Computed values

compound, space group, case, theory, V/N [Å3/atom], experiment
zinc-blende AlAs, "F-43m, cubic", uniaxially strained by -3% along [111], GGA-PBE, 23.2, unstrained AlAs (F-43m): volume = 22.67 Å³/atom (diffraction)
ordered Hg0.5Zn0.5Se, "R3m, rhombohedral", -, GGA-PBE, 27.0, -
As2O6Pb, "P-31m, trigonal", -, PET-MAD-S 1.6 (machine-learned potential), 12.8, -
rock-salt OZn, "Fm-3m, cubic", -, GGA-PBE, 10.1, "OZn (P63mc): volume = 11.90 Å³/atom (298 K, diffraction)"
4H-Ge, "P63/mmc, hexagonal", -, LDA, 22.3, Ge (Fd-3m): volume = 22.63 Å³/atom (diffraction)
C4Si3Ti, "P-4m2, tetragonal", -2% (001) biaxial strain, r²SCAN, 10.8, -
Br3ClH4Sr4, "I4mm, tetragonal", -, PET-OMAD-S (machine-learned potential), 20.3, -
antifluorite GeMg2, "Fm-3m, cubic", -, SCAN, 21.4, -
CdCl2-type Br2Cd, -, +2.4% (0001) biaxial strain, rev-vdW-DF2, 29.9, -
GaAlPSb, Pmm2, -1.2% uniaxial strain along [010], TPSS, 24.7, -
beta-tin Si, "I41/amd, tetragonal", -, MACE-MPA-0 (machine-learned potential), 15.2, Si (Fd-3m): volume = 20.02 Å³/atom (diffraction)
TaGa3, I4/mmm, +2.4% biaxial strain in the (001) plane, GGA-PBEsol, 15.9, unstrained TaGa3 (I4/mmm): volume = 16.05 Å³/atom (diffraction)